Computed values

Q: What does rev-vdW-DF2 give for mercuric telluride (space group F-43m) (remark: without LO-TO splitting)?
A: The highest-frequency Γ mode without LO–TO splitting is 104 cm^-1.
In experiments on HgTe (zinc blende, F-43m), the highest zone-centre phonon is 116 cm⁻¹ (film, 1.5 K, resonant Raman scattering).

Task: estimate the r2SCAN+D3(BJ) result for TeSe2 (space group C2) (-0.8% uniaxial deformation along [010]) (remark: without LO-TO splitting).
Answer: highest-frequency Γ mode without LO–TO splitting 199 cm^-1

Task: estimate the vdW-DF2 result for chalcopyrite zinc tin diarsenide (space group I-42d) (remark: without LO-TO splitting).
Answer: highest-frequency Γ mode without LO–TO splitting 199 cm^-1

Task: estimate the GGA-PBEsol result for Ti2Ru3P2 (space group R3m) (remark: without LO-TO splitting).
Answer: highest-frequency Γ mode without LO–TO splitting 329 cm^-1

Task: estimate the r²SCAN result for GaAlO2 (space group R-3m) (+1.2% uniaxial strain along [1-100]) (remark: without LO-TO splitting).
Answer: highest-frequency Γ mode without LO–TO splitting 722 cm^-1

Q: What does r²SCAN give for MnLi5 (space group Cmmm) (constrained to the MnPt5 lattice) (remark: without LO-TO splitting)?
A: The highest-frequency Γ mode without LO–TO splitting is 472 cm^-1.

Q: What does PET-OMat-S (machine-learned potential) give for Na2TlPSe4 (space group I-42m) (remark: without LO-TO splitting)?
A: The highest-frequency Γ mode without LO–TO splitting is 402 cm^-1.

Task: estimate the GGA-PBEsol result for GaAl2N3 (space group I4/mmm) (-1.6% biaxial strain in the (001) plane) (remark: without LO-TO splitting).
Answer: highest-frequency Γ mode without LO–TO splitting 700 cm^-1

Task: estimate the r²SCAN result for K2Li2SnSe4 (space group C2/m) (remark: without LO-TO splitting).
Answer: highest-frequency Γ mode without LO–TO splitting 427 cm^-1

Task: estimate the HSE result for Cu2In (space group Cmcm) (at p = 4 GPa) (remark: without LO-TO splitting).
Answer: highest-frequency Γ mode without LO–TO splitting 212 cm^-1

Q: What does GGA-PBEsol give for Cd4Pt2InAl (space group P-6m2) (remark: without LO-TO splitting)?
A: The highest-frequency Γ mode without LO–TO splitting is 256 cm^-1.

Q: What does PET-OMAD-S (machine-learned potential) give for Zr2As (space group I4/mmm) (-1% uniaxial deformation along [001]) (remark: without LO-TO splitting)?
A: The highest-frequency Γ mode without LO–TO splitting is 278 cm^-1.

Q: What does r2SCAN+D3(BJ) give for HfNI (space group P4/nmm) (on the lattice of ThNI) (remark: without LO-TO splitting)?
A: The highest-frequency Γ mode without LO–TO splitting is 536 cm^-1.

Q: What does PET-OMat-S (machine-learned potential) give for PbGe2Te3 (space group Cm) (remark: without LO-TO splitting)?
A: The highest-frequency Γ mode without LO–TO splitting is 150 cm^-1.

Task: estimate the r²SCAN result for Cr7Ge (space group Pm-3) (ε_biax = +1% in the (001) plane, all other strains zero) (remark: without LO-TO splitting).
Answer: highest-frequency Γ mode without LO–TO splitting 320 cm^-1

Q: What does GGA-PBEsol give for chromium monogermanide (space group P213) (+1.5% (001) biaxial strain) (remark: without LO-TO splitting)?
A: The highest-frequency Γ mode without LO–TO splitting is 327 cm^-1.